Simulation summary

[DFT (r2SCAN)] B2PAs (I-42d), (100) plane strained biaxially by +0.8%: energy relative to the unstrained cell = 1.742 meV/atom, mean in-plane stress, positive in tension = 2.849 GPa
[rVV10] hafnium platinum sulfide HfPt3S8 (P-3m1), (0001) plane strained biaxially by +1.5%: lowest optical phonon at the zone centre (negative if imaginary) = 22.47 cm⁻¹
[DFT (r2SCAN)] InVO4 (I41/a) (remark: without LO-TO splitting): highest zone-center phonon = 833 cm⁻¹; vs experiment: InVO4 (Cmcm): highest zone-centre phonon 918 cm⁻¹ (Raman)
[SevenNet-l3i5 (machine-learned potential)] Nb8Ir intermetallic (I4/mmm): elastic constant C44 = 16.06 GPa, Poisson's ratio (Hill average) = 0.442, longitudinal speed of sound in a polycrystal = 4.902 km/s, transverse speed of sound in a polycrystal = 1.577 km/s, elastic Debye temperature = 204.1 K
[N12] copper indium gallium telluride Cu2InGaTe4 (I-42m), (001) plane strained biaxially by +1.5% (remark: without LO-TO splitting): highest zone-center phonon = 206 cm⁻¹
[SOGGA11] Fe2RuCo3Ga6 intermetallic (C2/m): magnetic moment = 0.05 μB per atom
[PBEsol+DMFT] PdNiF6 (R-3), +2.25% shear strain between [0001] and [11-20]: calculated band gap = 2.83 eV
[DFT (PBEsol)] BaAg2SiSTe3 (Cm): transverse speed of sound in a polycrystal = 1.306 km/s, elastic Debye temperature = 142.7 K